First-principles data

CaZrP2 (R-3m) / BLYP / E_f: -1.4 eV atom⁻¹
Sc6InN7 (R-3m), [11-20] axis strained uniaxially by -2% / MACE-MPA-0 (machine-learned potential) / V/N: 12 A^3/atom
PtLiSb3 (I4mm), lattice fixed to that of PtZnSb3 / r²SCAN+SOC / electronic density of states near the Fermi level (within about 0.2 eV): 0.497 states/eV per atom
zinc-blende ZnS (F-43m), -0.5% biaxial strain in the (001) plane / PBEsol / strain energy: 0.386 meV atom⁻¹ / average in-plane stress (tensile positive): -0.475 GPa
Cu2AlGaO4 (P-3m1), -1% (0001) biaxial strain / WC / m_e*: 0.52 m0
MnTe (manganese telluride) (Fm-3m) / LDA (remark: not the ground state) / electronic density of states near the Fermi level (within about 0.2 eV): 0.899 states/eV per atom / Fermi velocity averaged over the Fermi surface: 4.916 10⁵ m/s / spin polarisation of the electronic states near the Fermi level: -46.29 % / highest spin magnetic moment among all atomic sites: 3.450 Bohr magnetons [observed: MnTe (NiAs type, P63/mmc): ordered moment = 5 μB (for Mn)]
RbKRhF6 (F-43m), +1.5% strain along the [001] axis, no transverse cell relaxation / PBEsol / electronic density of states near the Fermi level (within about 0.2 eV): 0.804 states/eV per atom / spin polarisation of the electronic states near the Fermi level: -99.41 % / highest spin magnetic moment among all atomic sites: 0.685 Bohr magnetons
MnZnTe2 (Cm), +1.5% biaxial strain in the (010) plane / HSE06 / net magnetic moment μ: 0.0 μB per atom
YInN2 (P-3m1), lattice fixed to that of YScN2 / PBEsol (remark: without LO-TO splitting) / highest-frequency Γ mode without LO–TO splitting: 614 cm-1
CuCoPtNi (Pmmm), -0.75% (100) biaxial strain / PBE / density of states at the Fermi energy: 1.274 states/eV per atom / Fermi velocity averaged over the Fermi surface: 2.688 10⁵ m/s / spin polarisation of the electronic states near the Fermi level: -60.48 % / highest spin magnetic moment among all atomic sites: 1.719 Bohr magnetons
Ga2AlAs2Sb (P3m1) / r²SCAN+rVV10 / B_0: 67 GPa
La11Ni4In9 (Cmmm), shear strain of +2.25% between the [001] and [010] directions / vdW-DF-C09 / electronic density of states near the Fermi level (within about 0.4 eV): 0.728 states/eV per atom
vacancy-ordered double perovskite potassium hexabromostannate (Fm-3m), external pressure of 2 GPa / LDA / m_e*: 0.19 m0
Li3MoI6 (Fm-3m), external pressure of 15 GPa / LDA / electronic density of states near the Fermi level (within about 0.2 eV): 0.516 states/eV per atom
Lu2AsPO8 (I-4m2), +1.6% (100) biaxial strain / PBEsol (remark: doubtful) / strain energy: 6.528 meV atom⁻¹
Rb4CuBiBr3 (P-6m2) / RPBE / electronic density of states near the Fermi level (within about 0.2 eV): 0.345 states/eV per atom
TaV (Cmmm) / vdW-DF-cx / electronic density of states near the Fermi level (within about 0.2 eV): 1.641 states/eV per atom / Fermi velocity averaged over the Fermi surface: 4.029 10⁵ m/s
TiPdNi2Si4 (Pm), -1% biaxial strain in the (001) plane / PET-OMat-S (machine-learned potential) / V/N: 14 A^3/atom
SnGeSi2O8 (Pm), [001] axis strained uniaxially by +1.6% / PBEsol / calculated band gap: 2.2 eV
2H-Si0.5Ge0.5, +1.5% (0001) biaxial strain / PET-OMAD-S (machine-learned potential) / V/N: 22 A^3/atom
InGaAl2NAs3 (Amm2) / GFN1-xTB (tight binding) (remark: doubtful: it relaxed to a cell whose proportions differ from the given one's by over 8%) / V/N: 19 A^3/atom
Nb (niobium) (Fm-3m) / LDA / V/N: 18 A^3/atom [observed: Nb (Im-3m): volume = 18.56 Å³/atom (diffraction)]
MgLa2Ge2 (P4/mbm), [110] axis strained uniaxially by -3% / PBEsol / mean transverse strain ε_trans: 0.617 %
CaBSnN (P4/nmm) / PBEsol / V/N: 17 A^3/atom
NdFeCoGe2 (I-4m2) / SevenNet-l3i5 (machine-learned potential) (remark: without LO-TO splitting) / highest-frequency Γ mode without LO–TO splitting: 283 cm-1
MgCdZnO3 (Cm), shear strain of +3% between the [010] and [001] directions / r²SCAN+D3(BJ) / calculated minimum direct energy gap: 1.318 eV
Fe6GaSn (P-6m2), ferromagnetic order / PBE / electronic density of states near the Fermi level (within about 0.2 eV): 0.531 states/eV per atom / spin polarisation of the electronic states near the Fermi level: -23.84 % / highest spin magnetic moment among all atomic sites: 2.168 Bohr magnetons
YSc2In2N5 (R3m), R3m-type order, 12% pairs of dissimilar atoms / LDA (remark: doubtful: it includes the strain energy of another functional's geometry) / E_rel (reference: R-3m ordering, 0% unlike pairs): 5.291 meV atom⁻¹
Mg6ZnO7 (R-3m), [0001] axis strained uniaxially by -0.8% / PBE+D3(BJ) / calculated band gap: 3.3 eV
Ga6TeS2Se3 (P321), (0001) in-plane biaxial strain of -3.6%, no out-of-plane cell relaxation / HSE06@PBE / calculated band gap: 1.9 eV
BiSbTe3 (Cm) / r²SCAN+D3(BJ) (remark: doubtful: it includes the strain energy of another functional's geometry) / E_f: -0.1 eV atom⁻¹
2H-tungsten diselenide / rVV10 / m_e*: 0.52 m0